orthorhombic Sr₂FeO₃H (Immm, no. 71) by PBEsol+DMFT → maximum long-time d-shell magnetic moment in the paramagnetic phase 4.518 μB, largest instantaneous d-shell moment m_inst 4.560 μB
ReSnTeS2Se (Cm), -1.5% biaxial strain in the (010) plane by r2SCAN → electronic DOS in a window of about ±0.4 eV centered on the Fermi energy 0.373 states/eV per atom, strain-induced change in total energy 2.727 meV atom⁻¹, direction-averaged in-plane stress σ_ip (positive for tension) -1.204 GPa
rhombohedral ordered Mg₀.₂₅Cd₀.₂₅Zn₀.₅S (R3m, no. 160), -0.75% (0001) biaxial strain by r2SCAN → conduction-band effective mass 0.21 m_e
orthorhombic MoCo₅ (Cmmm, no. 65) by mBEEF (remark: doubtful: it includes the strain energy of another functional's geometry) → heat of formation 0.07 eV/atom
NbMo2CrN4 (P3m1), P3m1 order with 9% unlike pairs by LDA → electronic DOS in a window of about ±0.4 eV centered on the Fermi energy 0.562 states/eV per atom
rhombohedral ZnSe (R3m, no. 160), (0001)-plane biaxial strain: +1.5%, cell clamped out of plane by HSE06 → calculated bandgap 2.21 eV; vs lab value: unstrained ZnSe (F-43m): band gap 2.58 eV (298 K)
Ag6AsPO8 (R3) by r2SCAN → unit-cell parameter a 8.593 angstrom, unit cell dimension c 10.57 angstrom, D_calc 6.495 g/cm³, mean distance to the closest neighbouring atom 1.859 angstrom, minimum first-shell coordination distance d_min of Ag 2.230 angstrom, maximum distance from Ag to its first-shell neighbors 2.515 angstrom
rhombohedral Sc₃GaAl₃N₇ (R3m, no. 160) by MS0 → conduction-band effective mass 0.48 m_e
rhombohedral SrLa₂Pd₉ (R-3m, no. 166), 4 GPa by r2SCAN → ΔV/V_0 -3.119 %
monoclinic PdSe₂ (C2/m, no. 12) by HSE06 → mean atomic volume 20.2 A^3/atom; vs lab value: PdSe2 (Pbca): volume 21.20 Å³/atom (diffraction)
tetragonal RuMoS₄Cl (P4/nmm, no. 129) by HSE06 → calculated bandgap 0.00 eV
tetragonal Ti₆MnCo (I4/mmm, no. 139), 4.5 GPa by PBEsol → electronic DOS in a window of about ±0.2 eV centered on the Fermi energy 1.131 states/eV per atom
AgHF2 (P63/mmc), +0.8% biaxial strain in the (0001) plane by GLLB-SC (remark: doubtful: the differences between the cells may be largely numerical noise or rounding) → conduction-band effective mass 0.68 m_e
orthorhombic Ni₄Pt₃ (Imm2, no. 44) by PET-OMat-S (machine-learned potential) → B_0 214 GPa
triclinic CuAlS₂ (P1, no. 1) by PBEsol → median optical transition energy 5.612 eV, energy relative to the I-42d ordering 53.00 meV atom⁻¹
tetragonal K₃Mg₂F₇ (I4/mmm, no. 139), -1% (001) biaxial strain by HSE06+BSE → ground-state direct-exciton binding energy 2.006 eV, energy of the first bright exciton 7.330 eV, refractive index n at 589 nm with electron-hole interaction 1.469
PtTa2Te6 (C2/m) by vdW-DF → calculated bandgap 0.00 eV
monoclinic BaSrZr₃O₈ (Cm, no. 8) by DD-r2SCANH → calculated bandgap 6.81 eV
tetragonal Mn₆GaGe (P4/mmm, no. 123) by TM → net spin moment 0.38 μB per atom
tetragonal RuCoCuAl (P4mm, no. 99), [001]–[110] shear strain: +6.75% by rev-vdW-DF2 → net spin moment 0.37 μB per atom
orthorhombic Ga₂SiO₅ (Pnma, no. 62), 3 GPa by GFN1-xTB (tight binding) → mean atomic volume 11.8 A^3/atom
tetragonal UIrGa₅ (P4/mmm, no. 123), uniaxial strain ε = +1% along [100] by TM → electronic DOS in a window of about ±0.2 eV centered on the Fermi energy 0.506 states/eV per atom
OsCuO3 (R-3) by PBEsol → min. optical phonon freq. at Γ (imag. as negative) -178.2 cm-1
monoclinic ordered Sn₃.₅Ge₂.₅C (Cm, no. 8) by PET-MAD-S 1.6 (machine-learned potential) → B_0 59 GPa